DFT-HSE06 predicts that hcp Cd (P63/mmc, No. 194) has an elastic constant C33 of 49.6 GPa, an elastic constant C44 of 22.3 GPa and an elastic constant C66 of 36.0 GPa. In experiments on it, the C33 is 51.22 GPa (single crystal, 300 K), the C44 is 18.5 GPa (hexagonal, single crystal, 293 K, isothermal) and the C66 is 36.5 GPa (hexagonal, single crystal).
HSE06+D3 predicts that corundum-type Ti2O3 (R-3c) has a θD of 672 K. Experiment gives Ti2O3 (R-3c) a Debye temperature of 674 K (corundum, calorimetric).
HSEsol gives In4Te3 (Pnnm, No. 58) a heat of formation of -0.35 eV per atom. Experiment gives In4Te3 (Pnnm) a formation enthalpy of -235.5 kJ/mol (powder, 298.15 K, bomb calorimetry of the reaction with Te to InTe).
AM05 gives wurtzite MgTe (P63mc) a lattice parameter along the a axis of 4.593 Å and a lattice parameter c of 7.425 Å. In experiments on it, a = 4.529 Å (wurtzite).
r²SCAN+D4 predicts that RbAuI3 (C2/m, No. 12) has an atomic volume of 40.8 Å³/atom. Experimentally, it has a volume of 40.85 Å³/atom (295 K, diffraction).
DFT (LDA) gives rhombohedral B4C a shear modulus of a randomly oriented polycrystal of 178 GPa, an isotropic modulus of elasticity E of 428 GPa, a ν_iso of 0.206, an elastic constant C11 of 522 GPa, an elastic constant C12 of 132 GPa and an elastic constant C13 of 83.3 GPa. In experiments on B4C (R-3m), the shear modulus is 188 GPa (ceramic, hot pressed, 21.7 wt% C), the Young's modulus is 450 GPa (technical ceramic) and the Poisson's ratio is 0.207 (B4C type).
HSEsol gives alpha-CaSiN2 an atomic volume of 11.8 Å³/atom. In experiments on it, the volume is 12.11 Å³/atom (150 K, diffraction).
CAM-B3LYP predicts that α-BaZn2As2 (Pnma) (on the r2SCAN structure) has a theoretical E_gap of 3.16 eV. In the lab, BaZn2As2 (tetragonal ThCr2Si2-type (beta), I4/mmm) shows a band gap of 0.23 eV (ceramic, four-probe dc conductivity).
optB86b-vdW predicts that GdCd4O(BO3)3 (Cm, No. 8) has a lattice parameter along the a axis of 7.948 Å, a b lattice parameter of 15.750 Å, a lattice parameter c of 3.531 Å and a crystallographic angle β of 99.89 °.
vdW-DF-cx predicts that AsI3 (R-3, No. 148) (remark: it relaxed far from the starting structure) has a theoretical Eg^dir of 1.97 eV.
vdW-DF2 gives sillenite Bi12SiO20 an atomic volume of 17.5 Å³/atom. In experiments on it, the volume is 15.63 Å³/atom (diffraction).
r²SCANh predicts that CrOCl (Pmmn) has a lattice parameter along the a axis of 3.188 Å, a b lattice parameter of 3.856 Å and a lattice parameter c of 8.027 Å. When CrOCl (Pmmn) is measured, a = 3.179 Å (on the paper's own axes).
optB86b-vdW predicts that rock-salt NbC has a TO phonon frequency at Γ of 530 1/cm. In experiments on it, the zone-centre TO phonon is 17 THz (zone-centre optical mode, TO and LO not distinguished).
HSE06+D3 predicts that Cs2Cd3Te4 (Ibam, No. 72) has a theoretical E_gap of 2.57 eV. In the lab, Cs2Cd3Te4 (Ibam) shows a band gap of 2.45 eV (direct).
LAK predicts that Heusler Ru2TiSn (Fm-3m, No. 225) has a lattice parameter along the a axis of 6.332 Å.
DFT (LDA) predicts that ErPt2 Laves phase has an atomic volume of 17.6 Å³/atom. In the lab, it shows a volume of 18.11 Å³/atom (diffraction).
DFT-PBE gives half-Heusler TiCoSb a compression modulus of 142 GPa.
LAK predicts that KCu3S2 (C2/m, No. 12) has an atomic volume of 18.7 Å³/atom. When KCu3S2 (C2/m) is measured, the volume is 18.23 Å³/atom (diffraction).
rVV10 gives ferroelectric NaNO2 an elastic constant C33 of 73.8 GPa, an elastic constant C44 of 13.5 GPa and an elastic constant C66 of 9.1 GPa.
revPBE gives zircon-type YbVO4 an atomic volume of 13.7 Å³/atom. In experiments on it, the volume is 12.87 Å³/atom (diffraction).
B3LYP gives Li2SO4·H2O (P21, No. 4) (remark: of the electrons alone, at long wavelengths) a RI of 1.46 and an optical anisotropy Δn of 0.0263. Measurements on it find a refractive index of 1.4743 (single crystal, at 667.8 nm, middle principal value, 298 K) and a size of the birefringence of 0.024 (single crystal, at 1064 nm).
PBE0 predicts that chalcopyrite ZnSnP2 has an εs of 11.6. As measured, ZnSnP2 (I-42d) has a static permittivity of 10 (chalcopyrite, 300 K).
vdW-DF2 predicts that buetschliite (K2Ca(CO3)2) has an atomic volume of 14.3 Å³/atom. Measurements on it find a volume of 13.80 Å³/atom (diffraction).
DFT-r2SCAN gives hexagonal YAlO3 (P63/mmc, No. 194) a heat of formation of -3.52 eV per atom. As measured, YAlO3 (perovskite, Pnma) has a formation enthalpy of -1813.4 kJ/mol (298 K).